According to GGA-PBEsol, ZnNiCo2Sc4 [R-3m] (remark: without LO-TO splitting) has a highest Γ-point phonon frequency of 269 cm^-1.

At the vdW-DF-cx level, SnTa [P63/mmc] (remark: without LO-TO splitting) shows a highest Γ-point phonon frequency of 232 cm^-1.

At the PET-OMAD-S (machine-learned potential) level, PbCaK2Br6 [Fm-3m] (remark: without LO-TO splitting) shows a highest Γ-point phonon frequency of 204 cm^-1.

According to GGA-PBEsol, CsCl-type RuHf (-1.5% uniaxial strain parallel to [111]) (remark: without LO-TO splitting) has a highest Γ-point phonon frequency of 181 cm^-1.

According to GFN1-xTB (tight binding), Pb5MgSe3Te3 [P3m1] (remark: without LO-TO splitting) has a highest Γ-point phonon frequency of 198 cm^-1.

According to PET-OMat-S (machine-learned potential), Ag3Cu [Pm-3m] (remark: without LO-TO splitting) has a highest Γ-point phonon frequency of 173 cm^-1.

According to GGA-PBEsol, perovskite ZnKF3 (+1.2% (110) biaxial strain) (remark: without LO-TO splitting) has a highest Γ-point phonon frequency of 421 cm^-1. When unstrained ZnKF3 (Pm-3m) is measured, the highest zone-centre phonon is 408.1 cm⁻¹ (single crystal, infrared reflectivity at room temperature).

At the rVV10 level, TaSnTiSe6 [P3m1] (remark: without LO-TO splitting) shows a highest Γ-point phonon frequency of 268 cm^-1.

At the GGA-PBEsol level, Cs2TeO4 [I4/mmm] (remark: without LO-TO splitting) shows a highest Γ-point phonon frequency of 722 cm^-1.

According to PET-MAD-S 1.6+D3(BJ) (machine-learned potential), Pb2MgCaP4 [I-4] (remark: without LO-TO splitting) has a highest Γ-point phonon frequency of 327 cm^-1.

At the GGA-PBEsol level, MoP [P63/mmc] (remark: without LO-TO splitting) shows a highest Γ-point phonon frequency of 463 cm^-1. In experiments on MoP (P-6m2), the highest zone-centre phonon is 409 cm⁻¹ (single crystal, Raman at room temperature).

According to GGA-PBEsol, Pb3SSeTe [P3m1] (remark: without LO-TO splitting) has a highest Γ-point phonon frequency of 189 cm^-1.

According to SevenNet-0 (machine-learned potential), Rh5Ni3Nb4 [Pm] (remark: without LO-TO splitting) has a highest Γ-point phonon frequency of 299 cm^-1.

At the PET-OMat-S (machine-learned potential) level, CdAl2Co4Mn [Pmmm] (remark: without LO-TO splitting) shows a highest Γ-point phonon frequency of 326 cm^-1.

At the GGA-PBEsol level, TaGaSrSe5 [C2/c] (remark: without LO-TO splitting) shows a highest Γ-point phonon frequency of 292 cm^-1.

At the GGA-PBEsol level, CrMnB8 [P2/m] (remark: without LO-TO splitting) shows a highest Γ-point phonon frequency of 957 cm^-1.

According to MACE-MPA-0+D3(BJ) (machine-learned potential), C12H4N4S3 [Pna21] (at p = 3 GPa) (remark: without LO-TO splitting) has a highest Γ-point phonon frequency of 3163 cm^-1.

According to GGA-PBEsol, LaNaSi2O6 [P4/mmm] (remark: without LO-TO splitting) has a highest Γ-point phonon frequency of 946 cm^-1.

According to GGA-PBEsol, AlGaMgSe3Te [P1] (remark: without LO-TO splitting) has a highest Γ-point phonon frequency of 354 cm^-1.

At the PET-OMat-S (machine-learned potential) level, ErFeGa5 [P4/mmm] (remark: without LO-TO splitting) shows a highest Γ-point phonon frequency of 264 cm^-1.

At the GGA-PBEsol level, Rb2Sb2SSe3 [P1] (remark: without LO-TO splitting) shows a highest Γ-point phonon frequency of 318 cm^-1.

At the PET-OMat-S (machine-learned potential) level, CdLi2Co6Si3 [Cmmm] (remark: without LO-TO splitting) shows a highest Γ-point phonon frequency of 428 cm^-1.

According to WC, Na2Se5 [C2/m] (remark: without LO-TO splitting) has a highest Γ-point phonon frequency of 224 cm^-1.

At the SevenNet-0 (machine-learned potential) level, HfAsO4F [C2/m] (remark: without LO-TO splitting) shows a highest Γ-point phonon frequency of 912 cm^-1.

At the PET-MAD-S 1.6 (machine-learned potential) level, Al2Ga2N3Sb [R3m] (remark: without LO-TO splitting) shows a highest Γ-point phonon frequency of 763 cm^-1.

At the EAM (force field) level, Ni3PtCo4 [C2/m] (remark: without LO-TO splitting) shows a highest Γ-point phonon frequency of 307 cm^-1.

According to SevenNet-l3i5 (machine-learned potential), Tl4O5Te [I4/m] (remark: without LO-TO splitting) has a highest Γ-point phonon frequency of 625 cm^-1.

According to PET-MAD-S 1.6 (machine-learned potential), InGa5AsBi5 [P3m1] (remark: without LO-TO splitting) has a highest Γ-point phonon frequency of 240 cm^-1.

At the GGA-PBEsol level, TiAl8 [I4/mmm] (remark: without LO-TO splitting) shows a highest Γ-point phonon frequency of 295 cm^-1.

According to PET-MAD-S 1.6 (machine-learned potential), alpha-NbO2 (remark: without LO-TO splitting) has a highest Γ-point phonon frequency of 736 cm^-1.

According to GGA-PBEsol, CaNi2Pd2Pb6 [Amm2] (remark: without LO-TO splitting) has a highest Γ-point phonon frequency of 153 cm^-1.

According to PET-OMat-S (machine-learned potential), NiLaCd2 [Cmcm] (remark: without LO-TO splitting) has a highest Γ-point phonon frequency of 158 cm^-1.